First-principles data

[revPBE] trigonal Hg3SSeTe (P3m1), +1.6% biaxial strain in the (0001) plane: V/N = 33 Å3/atom
[PBE] tetragonal Ag2AlInTe4 (I-4), +1.6% biaxial strain in the (001) plane: V/N = 33 Å3/atom
[MACE-MPA-0 (machine-learned potential)] orthorhombic NbMnIrNi (Pmm2), +0.5% uniaxial strain along [100]: V/N = 14 Å3/atom
[r²SCAN+rVV10] cubic BAs: V/N = 14 Å3/atom [measured: volume = 13.63 Å³/atom (diffraction)]
[PBE] orthorhombic InGaTe2 (I222): V/N = 31 Å3/atom
[PBE] nitratine (NaNO3) (R-3c), +0.75% biaxial strain in the (11-20) plane: V/N = 13 Å3/atom [measured: unstrained NaNO3 (R-3c): volume = 12.48 Å³/atom (293 K, diffraction)]
[optB88-vdW] tetragonal PdHgPb4 (I422), +1% uniaxial strain along [001]: V/N = 27 Å3/atom
[EAM (force field)] Pt4CuAl10 (I4/mmm): V/N = 17 Å3/atom
[PBE] CrV2C2 (P4/mbm): V/N = 9 Å3/atom
[MACE-MPA-0 (machine-learned potential)] SmPdGa3 (I-4m2): V/N = 19 Å3/atom
[MACE-MPA-0 (machine-learned potential)] trigonal Te (P3_221) (remark: doubtful: it relaxed to a cell whose proportions differ from the given one's by over 8%): V/N = 33 Å3/atom [measured: volume = 33.99 Å³/atom (diffraction)]
[r²SCAN] tetragonal Ba3Zr3In2C2 (P-4m2): V/N = 26 Å3/atom
[LDA] tetragonal Sr2TiSnO6 (P4/mmm), at 4 GPa: V/N = 12 Å3/atom
[MACE-MPA-0 (machine-learned potential)] tetragonal Al3As2Sb (I-4m2): V/N = 25 Å3/atom
[r²SCAN+D3(BJ)] orthorhombic CdSn2ZnO4 (Pmm2): V/N = 17 Å3/atom
[PBE+D3(BJ)] trigonal ZrTe2 (P-3m1): V/N = 28 Å3/atom